crystal, symmetry, case, functional, remark, result, expt.
Be3 S5 Se3 Zn5, #156, -, PET-OMat-S+D3(BJ) (machine-learned potential), -, mean atomic volume 18.5 Å3/atom, -
Al1 Cu1 Nb1 Rh1, #99, -, PET-MAD-S 1.6 (machine-learned potential), -, E_form -0.44 eV/atom, -
Ag2HfWO6, R-3, -, DFT-PBEsol, -, E_form -1.90 eV/atom, -
PtRh2, Cmcm, -, DFT-PBEsol, -, E_form 0.04 eV/atom, -
Ba1 Ga1 Si1, #47, -, DFT (r2SCAN), -, ρ_calc 4.870 g/cm3; average nearest-neighbor distance ⟨dNN⟩ 2.793 Å; lattice parameter along the a axis 4.238 Å; b 5.168 Å; c 7.321 Å; mean bond length between the Ba site and its 12 nearest neighbours 3.556 Å, -
zinc-blende CoN, -, -4.5% [110] uniaxial strain, DFT (LDA), -, "density of states within about 0.2 eV of the Fermi energy 0.677 states/eV per atom; average vF 5.054 10⁵ m/s; strain energy 10.54 meV per atom; σ (uniaxial, tension positive) -8.146 GPa", -
Au1 P1 Sr2, #160, -, DFT-PBEsol, -, "lowest optical phonon frequency at Γ (imaginary shown as negative) 60.49 cm⁻¹; orientation-averaged phonon thermal conductivity at 300 K 1.004 W/mK; basal-plane (⊥ c) lattice thermal conductivity at T = 300 K 1.083 W/mK; isotopically pure lattice thermal conductivity κ_pure at 300 K, averaged over x, y and z 1.004 W/mK", -
C2 N2 Nb3 Ta1, #156, -, SevenNet-0 (machine-learned potential), -, mean atomic volume 11.5 Å3/atom, -
Al4 Pb1 S1 Sb4, #160, -, HISS, -, computed lowest direct bandgap 1.439 eV; orientationally averaged effective hole mass (harmonic average) 0.279 m_e, -
Pb2 S1 Se1, #122, -, DFT (LDA), -, mean atomic volume 35.1 Å3/atom, -
Cd1 O6 Pb1 Y2, #146, -, DFT (r2SCAN), -, mean atomic volume 14.4 Å3/atom, -
B2 Ru2 Tb1, #139, keeping the TbFe2B2 lattice, hybrid DFT (HSE06), -, computed bandgap 0.00 eV, -
Ba1 O4 Sr1, #65, -, r2SCAN+D4, without LO-TO splitting, ω_max(Γ) 931 cm⁻¹, -
rock-salt NaBr, -, -, DFT (r2SCAN), -, mean atomic volume 25.9 Å3/atom, "volume = 26.65 Å³/atom (305 K, diffraction)"
P1 Te1 Y2, #166, -, PET-MAD-S 1.6 (machine-learned potential), without LO-TO splitting, ω_max(Γ) 284 cm⁻¹, -
rhombohedral BaBiO3, -, +1.6% [0001] uniaxial strain, DFT (r2SCAN), -, mean lateral strain ε_lat -0.443 %, -